DFT results

W2Se3Te (P3m1), at 2 GPa by LDA → computed band gap 0.7 eV
cubic NaAs<sub>2</sub> (sodium arsenide) (Fd-3m, no. 227) by PBEsol+D3(BJ) → computed band gap 0.0 eV
GaAlS3 (Cc) by GW (G0W0@PBE) → computed band gap 3.7 eV
cubic perovskite lead metastannate (Pm-3m, no. 221), lattice fixed to that of CaSnO<sub>3</sub> by GW (G0W0@PBE) → computed band gap 3.2 eV [expt.: unstrained PbSnO3 (Fd-3m): band gap = 2.8 eV (powder, UV-vis diffuse reflectance)]
tetragonal SrLi<sub>4</sub>Se<sub>2</sub>I<sub>2</sub> (P4/mmm, no. 123), +2% uniaxial strain parallel to [110] by HSEsol → computed band gap 3.0 eV
cubic zirconium carbide (ZrC) (Fm-3m, no. 225), lattice fixed to that of TaC by r2SCAN+rVV10 → computed band gap 0.0 eV
hexagonal cesium magnesium bromide (P6_3/mmc) by HSE06@PBE → computed band gap 5.4 eV
orthorhombic CaCd<sub>2</sub>S<sub>3</sub> (calcium cadmium sulfide) (Cmmm, no. 65) by PBE+rVV10L → computed band gap 0.0 eV
InGaAl2N4 (R3m) by PBE → computed band gap 0.9 eV
cubic copper(I) selenide (Fm-3m, no. 225) by AM05 → computed band gap 0.0 eV [expt.: band gap = 1.25 eV (α)]
MgZnO2 (R-3m) by PBE → computed band gap 2.9 eV [expt.: Mg0.5Zn0.5O (alloy): band gap = 4.5 eV (film)]
InAg3Li4S4 (P-43m) by HSE06@PBE → computed band gap 1.5 eV